Calculations on N substituting for O (next to 2 Ge and 1 Sn) in ZrSnGeSiO8 (Pm) (12.5% N) with r2SCAN yield a unit cell dimension a of 4.561 Å, a lattice parameter b of 3.038 Å, a c-axis lattice parameter of 9.280 Å, an avg. dopant–NN distance (3 neighbors) of 2.001 Å and a relative variation of the volume per atom of 1.984 %. Calculations on an Au dopant on a Mn site (AuMn) (site 2 of 2) in olivine-type Mn2SiS4 (1 in every 8 substituted) with PBEsol yield a unit cell dimension a of 12.58 Å, a lattice parameter b of 7.241 Å, a c-axis lattice parameter of 5.875 Å, an avg. dopant–NN distance (6 neighbors) of 2.656 Å and a relative variation of the volume per atom of -0.136 %. With PBEsol, we obtain for NbVO5 (#8) a unit cell dimension a of 12.28 Å, a lattice parameter b of 3.699 Å, a c-axis lattice parameter of 3.999 Å, a volumetric mass density of 4.093 g/cm3, a mean nearest-neighbour distance of 1.765 Å and a mean Nb–neighbor distance (6 nearest neighbors) of 1.996 Å. With r2SCAN, we obtain for substitutional W (WMo) in bcc molybdenum (6.25% W doping) a unit cell dimension a of 3.151 Å, an avg. dopant–NN distance (8 neighbors) of 2.731 Å and a relative variation of the volume per atom of -0.028 %. Calculations on a Si dopant on a N site (SiN) (site 1 of 6) in InAlBN3 (#8) (8.33% Si doping) with PBEsol yield a unit cell dimension a of 13.34 Å, a lattice parameter b of 2.791 Å, a c-axis lattice parameter of 8.270 Å, an avg. dopant–NN distance (4 neighbors) of 2.317 Å and a relative variation of the volume per atom of 6.555 %. Calculations on Al substituting for Si in HfSiC2 (R3m) (1 in 7) with PBEsol yield a unit cell dimension a of 3.312 Å, a c-axis lattice parameter of 16.66 Å, an avg. dopant–NN distance (4 neighbors) of 2.107 Å and a relative variation of the volume per atom of 1.016 %. Calculations on HfVO4 (#65) with PBEsol yield a unit cell dimension a of 6.527 Å, a lattice parameter b of 6.590 Å and a c-axis lattice parameter of 3.080 Å. With PBE, we obtain for InGaS3 (#155) a unit cell dimension a of 6.448 Å and a c-axis lattice parameter of 17.31 Å. With r2SCAN, we obtain for ordered Zr0.25Hf0.75O2 (#10) a unit cell dimension a of 4.830 Å, a lattice parameter b of 3.219 Å and a c-axis lattice parameter of 9.661 Å. Calculations on chalcopyrite copper indium diselenide (#122) with PBE yield a unit cell dimension a of 5.862 Å and a c-axis lattice parameter of 11.80 Å. Experimentally, it has a = 5.785, c = 11.56 Å (chalcopyrite, 298 K). With r2SCAN, we obtain for SnSi2 (#119) a unit cell dimension a of 4.107 Å, a c-axis lattice parameter of 17.51 Å, a volumetric mass density of 3.934 g/cm3, a mean nearest-neighbour distance of 2.493 Å and a minimum pair distance r_min (H atoms omitted) of 2.419 Å. Calculations on an I dopant on a S site (IS) (next to 3 W) in WMoS2Se2 (#156) ((0001)-oriented, in-plane biaxial strain of +1.5%, 1 of 8 sites doped) with PBE+D3(BJ) yield a unit cell dimension a of 3.261 Å, a c-axis lattice parameter of 12.58 Å, an avg. dopant–NN distance (3 neighbors) of 2.773 Å and a relative variation of the volume per atom of 1.790 %. With r2SCAN, we obtain for a Ga dopant on a Si site (GaSi) (next to 1 Ge and 3 Sn) in ordered Sn0.5Ge0.25Si0.25 (#156) (1 in every 8 substituted) a unit cell dimension a of 4.264 Å, a c-axis lattice parameter of 14.24 Å, an avg. dopant–NN distance (4 neighbors) of 2.561 Å and a relative variation of the volume per atom of 0.082 %. With PBEsol, we obtain for AlInGa2Sb4 (#6) a unit cell dimension a of 7.244 Å, a lattice parameter b of 4.388 Å, a c-axis lattice parameter of 7.605 Å, a volumetric mass density of 5.277 g/cm3, a mean nearest-neighbour distance of 2.672 Å and a conventional-cell β of 90.02 degrees. Calculations on WTiO4 (#44) with PBEsol yield a unit cell dimension a of 3.998 Å, a lattice parameter b of 6.547 Å, a c-axis lattice parameter of 7.357 Å, a volumetric mass density of 5.101 g/cm3, a mean nearest-neighbour distance of 1.872 Å and a smallest interatomic separation of 1.831 Å. With PBEsol, we obtain for sinoite (disilicon dinitride oxide) a unit cell dimension a of 8.921 Å, a lattice parameter b of 5.518 Å, a c-axis lattice parameter of 4.865 Å, a volumetric mass density of 2.779 g/cm3, a mean nearest-neighbour distance of 1.669 Å and a mean Si–neighbor distance (4 nearest neighbors) of 1.705 Å. In the lab, it shows a = 8.872, b = 5.492, c = 4.849 Å (diffraction, on the paper's own axes) and a density of 2.84 g/cm³ (sinoite, calculated density). With r²SCAN+rVV10, we obtain for SnGe7SSe7 (Pm) a unit cell dimension a of 4.544 Å, a lattice parameter b of 3.819 Å and a c-axis lattice parameter of 22.01 Å. With PBEsol, we obtain for Cu3Al (#123) a unit cell dimension a of 3.629 Å and a c-axis lattice parameter of 3.649 Å. With r2SCAN, we obtain for ordered Ge0.375Si0.625 (#6) a unit cell dimension a of 5.518 Å, a lattice parameter b of 3.902 Å and a c-axis lattice parameter of 7.800 Å. Calculations on ordered Hg0.5Zn0.5S (#156) with PBEsol yield a unit cell dimension a of 3.948 Å and a c-axis lattice parameter of 6.578 Å. With PBE, we obtain for Cu3Au-type La3In a unit cell dimension a of 5.077 Å, a volumetric mass density of 6.743 g/cm3, a mean nearest-neighbour distance of 3.590 Å and a smallest interatomic separation of 3.590 Å. Experiment gives it a = 5.079 Å (cubic Cu3Au type, powder X-ray diffraction). Calculations on Ni2TiO4 (nickel orthotitanate) (#227) with PBEsol yield a unit cell dimension a of 8.267 Å. Calculations on ScIn3Al2N6 (#8) with PBEsol yield a unit cell dimension a of 12.41 Å, a lattice parameter b of 3.367 Å and a c-axis lattice parameter of 8.027 Å. With PBE, we obtain for Cu substituting for Zn in Mg2ZnS3 (Immm) (1 in 5) a unit cell dimension a of 3.655 Å, a lattice parameter b of 5.234 Å, a c-axis lattice parameter of 10.98 Å, an avg. dopant–NN distance (6 neighbors) of 2.571 Å and a relative variation of the volume per atom of 0.315 %.